Crystal & Space group & Case & Functional & Remark & Result & experiment \\
\hline
AlGaNP & P3m1 & uniaxial strain ε = -0.75% along [11-20] & DFT-PBEsol & - & lowest optical phonon at the zone centre (negative if imaginary) 65.52 cm⁻¹ & - \\
LaBa3O4 & I4/mmm & - & DFT-PBEsol & - & bulk modulus 89 GPa & - \\
Ni4LuY3Sb4 & P-43m & - & DFT-PBEsol & - & transverse speed of sound in a polycrystal 2.836 km/s; elastic Debye temperature 343.2 K & - \\
MgCaRb2F6 & Fm-3m & - & r²SCAN+D3(BJ) & - & volume 15.1 Å³/atom & - \\
NbTaGa2O8 & P2 & - & DFT-PBEsol & - & lowest optical phonon at the zone centre (negative if imaginary) 124.5 cm⁻¹; mean electronic relative permittivity 5.301; long-wavelength refractive index (mean over directions) 2.302 & - \\
niobium subcarbide (Nb2C) & P-3m1 & - & DFT-PBEsol & - & volume 13.8 Å³/atom & - \\
Sn3Pt4Ti4Si & P-43m & - & DFT-PBEsol & doubtful & static permittivity 25.3 & - \\
γ''-Ni3Nb & I4/mmm & - & PBEsol+DMFT & - & largest lasting moment of a d shell in the paramagnet 0.068 μB; largest instantaneous moment of a d shell 1.745 μB; mass enhancement of the quasiparticles 1.260 & - \\
GaSc2Au & Fm-3m & - & r²SCAN+SOC & doubtful & mean Fermi velocity 3.989 10⁵ m/s & - \\
Sn2Si2Ge & R3m & - & rev-vdW-DF2 & - & density of states within about 0.4 eV of the Fermi level 0.086 states/eV per atom; energy of mixing from Sn2Si3 and Sn2Ge3 in the R3m structure 14.22 meV/atom & - \\
MgCuP & P63mc & - & DFT-HSE06 & doubtful: it includes the strain energy of another functional's geometry & energy of formation -0.47 eV/atom & - \\
Sn4CuPd2 & R-3m & under 2 GPa & r²SCAN+SOC & - & density of states within about 0.2 eV of the Fermi level 0.339 states/eV per atom & - \\
GaRh2LaGe & I4mm & - & PET-OMAD-S (machine-learned potential) & without LO-TO splitting & top optical phonon 252 cm-1 & - \\
TaAlSrBaO6 & F-43m & - & DFT-r2SCAN & doubtful: the cell and its end members may not have kept one structure & energy of mixing from Sr2AlTaO6 and Ba2AlTaO6 in the Fm-3m structure 8.247 meV/atom & - \\
Ga3In2As4Sb & R3m & +2% (0001) biaxial strain & SG4 & - & calculated band gap 0.00 eV & - \\
V2TaSn & Cmcm & -2.25% biaxial strain in the (001) plane, other dimensions held & DFT-r2SCAN & - & mean distance to the nearest neighbour 2.628 Å; shortest distance from Ta to its first shell of neighbours 2.603 Å; longest distance from Ta to its first shell of neighbours 3.316 Å & - \\
PbCdAg2Te4 & I-42m & - & DFT (LDA) & - & volume 32.9 Å³/atom & - \\
full-Heusler Fe2MnSi & - & +0.8% (110) biaxial strain & PET-OMat-S (machine-learned potential) & - & lowest optical phonon at the zone centre (negative if imaginary) 257.4 cm⁻¹ & - \\
Al4GaN5 & I-4 & under 5 GPa & rMS-RPBEl & - & volume 10.6 Å³/atom & - \\
MgZn2STeSe & C2 & - & DFT-PBEsol & without LO-TO splitting & top optical phonon 333 cm-1 & - \\
BiCdAg & C2/m & at the lattice parameters of AgZnBi & MACE-MPA-0 (machine-learned potential) & - & lowest optical phonon at the zone centre (negative if imaginary) 39.54 cm⁻¹ & - \\
Zr2HfYN & P4/mmm & - & DFT-r2SCAN & - & volume 19.8 Å³/atom & - \\
tetragonal platinum monosulfide & - & - & LAK & - & calculated band gap 0.91 eV & band gap 0.64 eV (thermal gap) \\
LaBrI2 & P21/m & - & SCAN+rVV10 & - & volume 36.3 Å³/atom & - \\
wurtzite SiGe & P63mc & [11-20], [0001] shear strain component = +1.2% & GFN1-xTB (tight binding) & without LO-TO splitting & top optical phonon 333 cm-1 & Si0.5Ge0.5 (diamond-type random alloy, Fd-3m): highest zone-centre phonon 490 cm⁻¹ (film, 300 K, Raman scattering) \\
Mg2S3O & P21 & - & DFT-PBEsol & - & mean electron mass 1.16 m_e & - \\
Hf4AlN4 & I4/m & - & PET-OMat-S (machine-learned potential) & - & energy of formation -1.39 eV/atom & - \\
AuCs5O2S & P4/mmm & - & DFT-PBEsol & - & mean electron mass 0.95 m_e & - \\
InPS3Se & P1 & uniaxial strain ε = +1.5% along [001] & DFT-r2SCAN & - & volume 26.2 Å³/atom & - \\
TaVCN & P-3m1 & - & PET-MAD-S 1.6 (machine-learned potential) & - & volume 10.1 Å³/atom & - \\
AgAuZnLa & R3m & - & DFT-PBEsol & - & volume 21.5 Å³/atom & - \\
Pt3ZrSi2 & P6/mmm & - & DFT-PBEsol & without LO-TO splitting & top optical phonon 426 cm-1 & - \\